First-principles data

According to DFT-PBEsol, zinc blende CuCl (F-43m) has a Poisson's ratio (Hill average) of 0.423, a longitudinal speed of sound in a polycrystal of 4.139 km/s, a transverse speed of sound in a polycrystal of 1.516 km/s and an elastic Debye temperature of 193.5 K. Experimentally, it has a Poisson's ratio of 0.396 (zincblende, Hill average from single-crystal stiffnesses, ultrasonic pulse), a longitudinal speed of sound of 3.512 km/s (zincblende, Hill average from single-crystal stiffnesses, ultrasonic pulse), a transverse speed of sound of 1.456 km/s (zincblende, Hill average from single-crystal stiffnesses, ultrasonic pulse) and a Debye temperature of 179 K.
At the DFT-PBEsol level, NiSbS (P213) shows a Poisson's ratio (Hill average) of 0.279, a longitudinal speed of sound in a polycrystal of 5.256 km/s, a transverse speed of sound in a polycrystal of 2.910 km/s and an elastic Debye temperature of 377.3 K. When it is measured, the Debye temperature is 310 K (calorimetric, low-temperature heat capacity).
According to DFT-PBEsol, cubic perovskite KMgF₃ has a Poisson's ratio (Hill average) of 0.235, a longitudinal speed of sound in a polycrystal of 6.619 km/s, a transverse speed of sound in a polycrystal of 3.894 km/s and an elastic Debye temperature of 551.5 K. When KMgF3 (Pm-3m) is measured, the Poisson's ratio is 0.233 (perovskite, single crystal, 293 K, Hill average of single-crystal constants, ultrasonic pulse), the longitudinal speed of sound is 6.669 km/s (perovskite, single crystal, 293 K, Hill average of single-crystal constants, ultrasonic pulse), the transverse speed of sound is 3.938 km/s (perovskite, single crystal, 298 K, Hill average of single-crystal constants, ultrasonic pulse) and the Debye temperature is 556.5 K (cubic perovskite, 293 K, from elastic constants, from room-temperature elastic constants, Hill average, ultrasonic pulse).
At the DFT-PBEsol level, KBr (Pm-3m) shows a Poisson's ratio (Hill average) of 0.277, a longitudinal speed of sound in a polycrystal of 3.112 km/s, a transverse speed of sound in a polycrystal of 1.728 km/s and an elastic Debye temperature of 183.4 K. In the lab, KBr (Fm-3m) shows a Poisson's ratio of 0.283 (298.15 K), a longitudinal speed of sound of 3.075 km/s (isotropic speed) and a Debye temperature of 174 K (calorimetric, limit T to 0 K). In the lab, KBr (NaCl structure, Fm-3m) shows a transverse speed of sound of 1.685 km/s (polycrystal, derived from elastic constants and density, VRH average).
According to DFT-PBEsol, WHfN₂ (P-6m2) has a Poisson's ratio (Hill average) of 0.231, a longitudinal speed of sound in a polycrystal of 6.318 km/s, a transverse speed of sound in a polycrystal of 3.737 km/s and an elastic Debye temperature of 557.8 K.
According to PET-OMAD-S (machine-learned potential), ZnTe has a Poisson's ratio (Hill average) of 0.294, a longitudinal speed of sound in a polycrystal of 3.750 km/s, a transverse speed of sound in a polycrystal of 2.027 km/s and an elastic Debye temperature of 221.7 K. In the lab, it shows a Poisson's ratio of 0.3, a longitudinal speed of sound of 3.8 km/s (298 K) and a Debye temperature of 223 K.
According to DFT-PBE, rock salt CsH has a Poisson's ratio (Hill average) of 0.199, a longitudinal speed of sound in a polycrystal of 2.331 km/s, a transverse speed of sound in a polycrystal of 1.429 km/s and an elastic Debye temperature of 146.1 K.
According to DFT-PBEsol, Rh (Fm-3m) has a Poisson's ratio (Hill average) of 0.248, a longitudinal speed of sound in a polycrystal of 6.523 km/s, a transverse speed of sound in a polycrystal of 3.774 km/s and an elastic Debye temperature of 523.4 K. In experiments on it, the Poisson's ratio is 0.27, the longitudinal speed of sound is 6190 m/s (fcc, 293 K), the transverse speed of sound is 3.64 km/s and the Debye temperature is 480 K (fcc).
At the PET-OMAD-S (machine-learned potential) level, InSb shows a Poisson's ratio (Hill average) of 0.292, a longitudinal speed of sound in a polycrystal of 3.754 km/s, a transverse speed of sound in a polycrystal of 2.035 km/s and an elastic Debye temperature of 207.4 K. Experimentally, it has a Poisson's ratio of 0.298 (isotropic average of measured elastic constants), a longitudinal speed of sound of 3.4 km/s, a transverse speed of sound of 1.91 km/s (293 K) and a Debye temperature of 200 K (zincblende, from elastic constants).
At the DFT-PBEsol level, ScInN2 (R-3m) (+1.8% shear strain between [0001] and [1-100]) shows a Poisson's ratio (Hill average) of 0.264, a longitudinal speed of sound in a polycrystal of 7.210 km/s, a transverse speed of sound in a polycrystal of 4.084 km/s and an elastic Debye temperature of 593.6 K.
At the DFT-PBE level, NaCl-type KI (at 3 GPa) shows a Poisson's ratio (Hill average) of 0.352. Experimentally, KI (Fm-3m) at ambient pressure has a Poisson's ratio of 0.3.
At the DFT-PBEsol level, antiperovskite Ca₃NBi shows a Poisson's ratio (Hill average) of 0.165, a longitudinal speed of sound in a polycrystal of 5.035 km/s, a transverse speed of sound in a polycrystal of 3.188 km/s and an elastic Debye temperature of 368.2 K.